Simulation summary

Experiment gives In2O3 (cubic bixbyite, Ia-3) a band gap of 2.7 eV (single crystal, photoemission). When rh-In₂O₃ is calculated with DD-RSH-CAM+SOC, the computed min. direct gap is 3.796 eV. When rammelsbergite (NiAs₂) is calculated with WC (remark: doubtful: it includes the strain energy of another functional's geometry), the heat of formation is -0.30 eV/atom. In experiments on YSi (Cmcm), the resistivity is 51 μΩ cm (293 K). We ran r²SCAN on CrB-type YSi (Cmcm) and found that its ρ(300 K) is 23.9 uOhm cm. When B2 C1 Lu1 Ni2 (I4/mmm) (uniaxially strained by +1% along [001]) is calculated with SCAN+rVV10, the V/N is 10.3 Å³ per atom. We ran B3LYP on Ca2Sn3O8 (C2/m) and found that its V/N is 14.2 Å³ per atom. When N4 Ta1 Zr3 (Pmm2) is calculated with r²SCAN, the near-Fermi-level density of states (DOS, window half-width ≈ 0.2 eV) is 0.341 states/eV per atom. When Mg3Ir2ZnSi2 (P3m1) is calculated with PBEsol, the ρ(300 K) is 9.6 uOhm cm. When Hf3 Sn1 (P6₃/mmc) is calculated with PBEsol, the softest optical mode frequency at q = 0 (negative if unstable) is 51.34 cm⁻¹. We ran SevenNet-l3i5 (machine-learned potential) on NaAg2Cl3 (Immm) and found that its heat of formation is -0.87 eV/atom. We ran r²SCAN on Ba1 Bi1 F1 Mg1 (P4/nmm) (under biaxial strain of +1% in the (001) plane) and found that its softest optical mode frequency at q = 0 (negative if unstable) is 56.15 cm⁻¹, its average ε∞ is 7.202 and its long-wavelength refractive index n∞ averaged over polarisation directions is 2.684. When Br2 Cl4 In1 Li1 Na2 (P1) is calculated with r²SCAN, the V/N is 26.5 Å³ per atom. When Mn1 Te4 Ti1 (P3̄m1) (external pressure of 2 GPa) is calculated with LDA, the net magnetization is 0.43 μ_B/atom. When Si4 Ti3 Zr1 (Cm) is calculated with HSE06, the V/N is 15.4 Å³ per atom. We ran rMS-RPBEl on Al1 V5 (Cmmm) (external pressure of 10 GPa) and found that its V/N is 13.0 Å³ per atom. When Cu4 In1 Mg1 (F4̄3m) is calculated with LDA, the near-Fermi-level density of states (DOS, window half-width ≈ 0.2 eV) is 0.440 states/eV per atom. When Br2 I1 Nb1 O1 (C2/m) is calculated with PBEsol, the directional harmonic mean hole mass ⟨1/mh*⟩⁻¹ is 1.453 m₀.